CuScxGa1−xO2 (x = 0.367) (R-3m, #166), random-alloy phase by HSE06 -> calculated Eg^SOC 2.89 eV, lowest direct bandgap Eg^dir at the computed k-points 3.86 eV, calculated band gap bowing parameter 0.72 eV
rock-salt MgS by r²SCAN -> energy above the hull (EAH) 0.0 meV per atom, cohesion energy 4.01 eV/atom, mass per unit volume 2.66 g/cm^3; vs experiment: cohesive energy = 4.04 eV per atom (with the zero-point energy taken out), density = 2.68 g/cm³ (cubic, 298 K)
hexagonal WMoTe2Se2 (P-6m2, #187) by r²SCAN+rVV10 with HSE06 band edges (remark: only lower bounds) -> p-type doping limit above the VBM -1.18 eV, EC − EF at the n-type dopability limit -1.18 eV
tetragonal CuO (P42/mmc, #131), (1 0 1) surface plane, O-terminated, with 2 Cu beneath, from the bulk band edges by r²SCAN -> CBM depth below vacuum 5.1 eV
orthorhombic LaTaO4 (Cmc21, #36), titanium on the tantalum site (TiTa) by HSE06 (remark: The perfect crystal gains by a distortion that a defect or a carrier set off in another calculation, so it is probably unstable at 0 K, and these numbers are for the undistorted form) -> ε(+/3+) − Ev 1.03 eV, Ec − ε(+/3+) 3.93 eV, ε(−/+) − Ev 1.36 eV, Ec − ε(−/+) 3.60 eV, ε(2−/−) − Ev 4.41 eV, Ec − ε(2−/−) 0.55 eV
Ge2S3 (Pnma), F on S's site, site 4c at 0.03 0.25 0.4, in the growth that favours it most by r²SCAN+rVV10 with HSE06 band edges (remark: further charges may be stable) -> ΔHf (EF = E_VBM + Eg/2) 0.28 eV
MnFe4SiB2 (I4/mcm), (001) surface, ending in half a plane of Si over 2 Fe by r²SCAN -> mean of the two principal surface stresses (tension positive) 2.2 N/m
hexagonal AgCuAl2O4 (P-6m2, #187), vacant aluminum site (VAl) by r²SCAN with HSE06 band edges (remark: further charges may be stable) -> number of singly occupied orbitals in the -1 charge state 2, number of singly occupied orbitals in the -2 charge state 1, number of singly occupied orbitals in the -3 charge state 0.00